DFT results

Compound, Space group, Case, Method, Remark, Maximum zone-center phonon frequency (no LO-TO splitting) [cm⁻¹], observed
LiNbO3, R3m, -, GGA-PBE, without LO-TO splitting, 694, "LiNbO3 (R-3): highest zone-centre phonon 738 cm⁻¹ (powder, Raman scattering)"
CsK3Cl4, Pm-3m, under biaxial strain of -0.8% in the (001) plane, GGA-PBE, without LO-TO splitting, 165, -
BaCuSeF, P4/nmm, -, PET-MAD-S 1.6 (machine-learned potential), without LO-TO splitting, 270, -
Mn5FeSn2, Amm2, -, PET-OMat-S (machine-learned potential), without LO-TO splitting, 271, -
ScGaAl2N4, Pm, -, GGA-PBEsol, without LO-TO splitting, 713, -
4H-Ge, -, "+3.6% shear, axes [1-100] and [11-20]", GGA-PBE, without LO-TO splitting, 278, "unstrained Ge (diamond type, Fd-3m): highest zone-centre phonon 301 cm⁻¹ (Raman scattering)"
CdZnO2, P3m1, +2.25% biaxial strain in the (0001) plane, PET-OMat-S (machine-learned potential), without LO-TO splitting, 490, -
Ca3SeTe2, P-6m2, -, GGA-PBE, without LO-TO splitting, 247, -
tetragonal HfO2, -, "biaxially strained by +1.5% in the (001) plane, cell otherwise fixed", GGA-PBEsol, without LO-TO splitting, 646, unstrained HfO2 (P21/c): highest zone-centre phonon 773 cm⁻¹ (Raman scattering)
CdZnSSe, Pmm2, under biaxial strain of +0.75% in the (100) plane, Stillinger-Weber (force field), without LO-TO splitting, 427, -
YbMg2Bi2, P-3m1, -2.4% biaxial strain in the (0001) plane, GGA-PBE, without LO-TO splitting, 230, -
Li3Au, Fm-3m, -, GGA-PBE, without LO-TO splitting, 365, -
InScAl2O6, P21/c, -, GGA-PBEsol, without LO-TO splitting, 777, -
PbTiBr6, P312, -, rev-vdW-DF2, without LO-TO splitting, 233, -
InAlP2, P-4m2, "+1% uniaxial strain along [110], other dimensions held", GFN1-xTB (tight binding), without LO-TO splitting, 359, -
Hg2SSe, P3m1, -, MACE-MPA-0 (machine-learned potential), without LO-TO splitting, 219, -